DFT (PBEsol) predicts that CoNi2Cu (space group P2/m) has a ΔH<sub>f</sub> of 0.08 eV/atom.
DFT (PBE) gives CGeSi<sub>14</sub> (space group No. 111) a ΔH<sub>f</sub> of 0.08 eV/atom.
MS2 predicts that ordered Sn<sub>0.25</sub>Ge<sub>0.375</sub>Si<sub>0.375</sub> (space group No. 6) (remark: doubtful: it includes the strain energy of another functional's geometry) has a ΔH<sub>f</sub> of 0.13 eV/atom.
RPBE predicts that La<sub>3</sub>Ti<sub>2</sub>N<sub>3</sub>O<sub>4</sub> (space group No. 71) has a ΔH<sub>f</sub> of -2.48 eV/atom.
DFT (PBEsol) predicts that ordered W<sub>0.5</sub>Mo<sub>0.5</sub>N (space group No. 187) has a ΔH<sub>f</sub> of -0.53 eV/atom.
PBE+U gives Na6MnV2F18 (space group P1) a ΔH<sub>f</sub> of -3.00 eV/atom.
In experiments on OsS2 (Pa-3), the formation enthalpy is -35 kcal/mol (298 K). DFT (PBE) predicts that erlichmanite (osmium(IV) sulfide) (remark: doubtful: it includes the strain energy of another functional's geometry) has a ΔH<sub>f</sub> of -0.38 eV/atom.
r²SCAN+D3(BJ) gives silver indium oxide (AgInO<sub>2</sub>) (space group No. 123) a ΔH<sub>f</sub> of -0.69 eV/atom.
DFT (PBEsol) gives In<sub>2</sub>GeSiO<sub>7</sub> (space group No. 8) a ΔH<sub>f</sub> of -2.03 eV/atom.
vdW-DF-cx gives AuSe2NbO7 (space group Cmcm) a ΔH<sub>f</sub> of -1.11 eV/atom.
PET-MAD-S 1.6 (machine-learned potential) predicts that ordered ZnSe<sub>0.5</sub>Te<sub>0.5</sub> (space group No. 166) has a ΔH<sub>f</sub> of -0.38 eV/atom.
In experiments on PtAs2 (Pa-3), the formation enthalpy is -176 kJ/mol (give or take 0.051, at 298 K, from decomposition pressures by torsion effusion). DFT-LDA gives platinum diarsenide (PtAs<sub>2</sub>) (space group No. 205) (remark: doubtful: it includes the strain energy of another functional's geometry) a ΔH<sub>f</sub> of -0.54 eV/atom.